DFT results

At the PBEsol level, Ba2CuTeSe6 (I4/m) (at 0.5 GPa) shows a volume per atom of 27.3 Å³/atom.
According to PBEsol, PbZnSeTe (R3m, rhombohedral) has a lowest q = 0 optical phonon frequency ν$_{opt}$ (minus sign if imaginary) of 34.65 cm⁻¹.
According to r2SCAN, pyrochlore AgTaO$_3$ (Fd$\bar{3}$m, cubic) has a bulk modulus K of 143 GPa.
According to PBE, OII-HfO$_2$ (biaxially strained by -1% in the (010) plane) (remark: without LO-TO splitting) has a maximum zone-center phonon frequency (no LO-TO splitting) of 691 cm⁻¹. Measurements on unstrained HfO2 (P21/c) find a highest zone-centre phonon of 773 cm⁻¹ (Raman scattering).
According to PBE, CoPd2Au2Cu (Pm) has a lattice constant a of 4.917 Å, a b-axis length of 2.795 Å, a cell parameter along the c axis of 6.625 Å, a density of 13.30 g/cm3, a mean nearest-neighbour distance of 2.627 Å and a cell angle beta (conventional cell) of 90.50 °.
At the revTPSS level, Hf$_2$ZrRuN$_4$ (Pmmm, orthorhombic) (biaxially strained by -1.6% in the (001) plane) shows an average DOS within approximately ±0.2 eV of the Fermi level of 0.345 states/eV per atom.
At the PBE+U level, Ba$_3$MnO$_5$ (I4/mcm, tetragonal) shows a net magnetization of 0.00 μB per atom.
At the PBE level, CoPtAl$_2$ (P4/mmm, tetragonal) shows an average DOS within approximately ±0.2 eV of the Fermi level of 0.361 states/eV per atom and a mean Fermi velocity ⟨v$_F$⟩ of 5.961 10⁵ m/s.
According to PBE, YInGaN$_3$ (Imm2, orthorhombic) has a volume per atom of 12.6 Å³/atom.
At the PBE level, Nb$_2$C (P$\bar{3}$m1, trigonal) shows an average DOS within approximately ±0.2 eV of the Fermi level of 0.459 states/eV per atom and a mean Fermi velocity ⟨v$_F$⟩ of 2.867 10⁵ m/s.
At the Stillinger-Weber (force field) level, ordered CdS$_{0.5}$Se$_{0.5}$ (Pmn2$_1$, orthorhombic) (strained +2.4% in shear between [100] and [010]) shows an energy relative to the unstrained structure of 1.720 meV atom⁻¹ and a σ$_{shear}$ of 0.876 GPa.
At the PET-OMat-S (machine-learned potential) level, ZrNbTi$_2$Si$_4$ (Pmm2, orthorhombic) (at 5 GPa) shows a volume per atom of 15.5 Å³/atom.
At the MACE-MPA-0 (machine-learned potential) level, ScCu2InO4 (P-3m1) shows a formation energy from the elements of -1.89 eV atom⁻¹.
According to PET-OMat-S (machine-learned potential), RuCo$_3$Si$_8$ (Cmmm, orthorhombic) has a volume per atom of 13.6 Å³/atom.
According to r2SCAN+D3(BJ), LaYAl2O6 (R32) has a lowest q = 0 optical phonon frequency ν$_{opt}$ (minus sign if imaginary) of -83.09 cm⁻¹, an average high-frequency dielectric constant of 4.166, an orientationally averaged refractive index in the long-wavelength limit of 2.041 and a double refraction (n$_e$ − n$_o$) of -0.032.
At the PBE level, CaCl$_2$ (R$\bar{3}$m, rhombohedral) (remark: doubtful) shows a hole effective mass m$_h$* harmonically averaged over directions of 1.160 m_e.